Computed values

crystal, space group, case, expt., functional, remark, result
AgSnSb, "F4̄3m, cubic", -, -, DFT-LDA, -, atomic volume 25 Å3/atom
orthorhombic barium disilicide, -, "+1.6% biaxial strain in (010), no Poisson relaxation", "BaSi2 (orthorhombic, Pnma): highest zone-centre phonon 486 cm⁻¹ (film, Raman microscopy)", DFT (PBEsol), without LO-TO splitting, top zone-centre optical mode 481 cm⁻¹
HfTi2S5Se, P3m1, -, -, HSE06+D3(BJ), -, formation enthalpy -1.6 eV atom⁻¹
AgSn₂As₃, "Cc, monoclinic", -, -, DFT (PBEsol), -, formation enthalpy 0.0 eV atom⁻¹
vulcanite CuTe, Pmmn, -, -, r2SCAN+D3(BJ), without LO-TO splitting, top zone-centre optical mode 211 cm⁻¹
anatase HfO2, I41/amd, -, -, PET-OMAD-S+D3(BJ) (machine-learned potential), -, energy difference ΔE with respect to the Pca21 phase 65.06 meV atom⁻¹
Ca6SnO8, Fm-3m, -, -, rigid-ion Morse (force field), -, Hill shear modulus 60.49 GPa; modulus of elasticity (Hill average) 152.0 GPa; C11 208.8 GPa; C12 51.61 GPa; C44 50.73 GPa; Hill-averaged Poisson ratio 0.256
wurtzite aluminum nitride, -, -, "hole mobility 14 cm²/(V s) (wurtzite, highest value), hole mobility 14 cm²/(V s) (wurtzite, 300 K, intrinsic)", PBEsol on HSE06 bands + SOC, -, "hole drift mobility μ_p (⊥ c, T = 300 K) 27.80 cm2/V·s; μ_h along c at 300 K 163.2 cm2/V·s; 300 K mobility of holes in the loading direction 163.2 cm2/V·s; μ_p (⊥ stress, avg., 300 K) 27.80 cm2/V·s"
NbAl, Cmcm, -, -, r2SCAN-L, -, N(E) within ~0.2 eV of E_F 0.327 states/eV per atom; average electron speed at the Fermi level 4.637 10⁵ m/s
TaW, "Cmmm, orthorhombic", -, -, DFT (r2SCAN), -, v_t (polycrystal) 2.068 km/s; Debye temperature (elastic) 270.5 K
indium tantalate, "I4₁md, tetragonal", -, "InTaO4 (P2/c): highest zone-centre phonon 829 cm⁻¹ (powder, Raman scattering)", DFT (r2SCAN), without LO-TO splitting, top zone-centre optical mode 835 cm⁻¹
Mo₂W₅, "R3̄m, rhombohedral", -, -, DFT (r2SCAN), -, atomic volume 16 Å3/atom
RbAuF₆, "R3̄, rhombohedral", -, -, DFT (PBEsol), -, softest optical mode frequency at q = 0 (negative if unstable) 55.27 cm⁻¹; mean clamped-ion dielectric constant 2.458; direction-averaged n(0) 1.568; n_e − n_o 0.034
Mg4InGaAs2N8, Pm, -, -, MACE-MPA-0 (machine-learned potential), -, B_0 129 GPa
Zr3Ti2NbN6, C2/m, -, -, DFT (r2SCAN), -, N(E) within ~0.4 eV of E_F 0.417 states/eV per atom; highest phonon frequency at q = 0 for the cell used in the calculation 599.8 cm⁻¹; mixing enthalpy with respect to P4/mmm ZrNbN₂ and P4/mmm ZrTiN₂ -7.741 meV atom⁻¹
Ti₂NiAg, "Fm3̄m, cubic", -, -, DFT (PBEsol), without LO-TO splitting, top zone-centre optical mode 228 cm⁻¹
Nb₇Au, "P4/mmm, tetragonal", -, -, DFT (PBEsol), -, B_0 190 GPa
Ti₅TaIr₂, "P4̄m2, tetragonal", -, -, TM, -, N(E) within ~0.2 eV of E_F 1.184 states/eV per atom
In₄NSbPAs, "Cm, monoclinic", [010] axis strained uniaxially by +1.5%, -, SOGGA, -, strain energy per atom 0.631 meV atom⁻¹; stress along the uniaxial loading direction (positive for tension) 0.676 GPa
CaPb₄Se₃S₂, "Cm, monoclinic", -, -, DFT (PBEsol), doubtful, mean clamped-ion dielectric constant 15.35; direction-averaged n(0) 3.918
BeZnTe₂, "Pmc2₁, orthorhombic", -, -, PET-MAD-S 1.6 (machine-learned potential), -, atomic volume 26 Å3/atom
Li₂BiSbS₄, "P2/m, monoclinic", -, -, SevenNet-0 (machine-learned potential), -, atomic volume 21 Å3/atom
ScInN₂, "R3̄m, rhombohedral", (0001) plane strained biaxially by +1.5%, -, DFT (r2SCAN), -, strain energy per atom 7.115 meV atom⁻¹; mean in-plane normal stress in the tension-positive convention 6.470 GPa
InGaSe₂, "P3m1, trigonal", under 0.5 GPa pressure, -, PET-MAD-S 1.6+D3(BJ) (machine-learned potential), -, atomic volume 26 Å3/atom
W₃Te₄, "P6₃/m, hexagonal", "[11̄00] axis strained by +3%, remaining dimensions unchanged", -, DFT (r2SCAN), without LO-TO splitting, top zone-centre optical mode 210 cm⁻¹
ZrMn2O6, P-31m, at 7.5 GPa, -, DFT (PBEsol), not the ground state, softest optical mode frequency at q = 0 (negative if unstable) 202.1 cm⁻¹
MgTlBi, F-43m, -, -, TM, -, average electron effective mass 0.16 m0
Rh₄CuAl₅, "P4/mmm, tetragonal", -, -, DFT (r2SCAN), -, intrinsic resistivity at 300 K 6 uOhm cm
ZnInAlSe₃Te, "P1, triclinic", -, -, PET-OMAD-S (machine-learned potential), -, Hill shear modulus 20.85 GPa; modulus of elasticity (Hill average) 52.54 GPa; Hill-averaged Poisson ratio 0.260; longitudinal wave velocity of the polycrystalline aggregate 3.543 km/s; v_t (polycrystal) 2.019 km/s; Debye temperature (elastic) 224.1 K
3R-MoS2, R3m, -, -, vdW-DF-cx, -, softest optical mode frequency at q = 0 (negative if unstable) 285.9 cm⁻¹
CdHgZnSe₃, "Cm, monoclinic", -, -, Stillinger-Weber (force field), -, Hill shear modulus 25.26 GPa; modulus of elasticity (Hill average) 66.07 GPa; highest phonon frequency at q = 0 for the cell used in the calculation 313.1 cm⁻¹; mixing enthalpy with respect to P3m1 Hg₂ZnSe₃ and P3m1 Cd₂ZnSe₃ 0.132 meV atom⁻¹; Hill-averaged Poisson ratio 0.308; longitudinal wave velocity of the polycrystalline aggregate 3.729 km/s
chalcopyrite zinc tin phosphide, "I4̄2d, tetragonal", (100) plane strained biaxially by +1.6%, unstrained ZnSnP2 (I-42d): band gap 1.66 eV, DD-r2SCANH+SOC, -, calculated energy gap 1.5 eV